Simulation summary

La2TiO5 [P21/c, No. 14] | r2SCAN+U | net spin moment: 0.00 Bohr magnetons per atom
La12Cu5AlSi3Se12S16 [P1, No. 1] | rev-vdW-DF2 | net spin moment: 0.00 Bohr magnetons per atom
Sr2CrOsO6 [R-3] | r2SCAN+U | net spin moment: 0.00 Bohr magnetons per atom; vs experiment: saturation moment per atom = 0.022 μB (polycrystal, 4.5 K, vibrating-sample magnetometry up to 35 T)
Sb3Te5 [P21/m, No. 11] | r2SCAN+rVV10 | net spin moment: 0.00 Bohr magnetons per atom
HgNbSe3 [P21, No. 4] | r2SCAN+rVV10 (remark: the magnetic order is undecided) | net spin moment: 0.18 Bohr magnetons per atom
Ca2LaAgFe4O12 [R32, No. 155] | r2SCAN (remark: the magnetic order is undecided) | net spin moment: 0.79 Bohr magnetons per atom
NbSeF2 [R32] | r2SCAN+rVV10 (remark: the magnetic order is undecided) | net spin moment: 0.00 Bohr magnetons per atom
Sn3O5 [Immm, No. 71] | r2SCAN+rVV10 | net spin moment: 0.00 Bohr magnetons per atom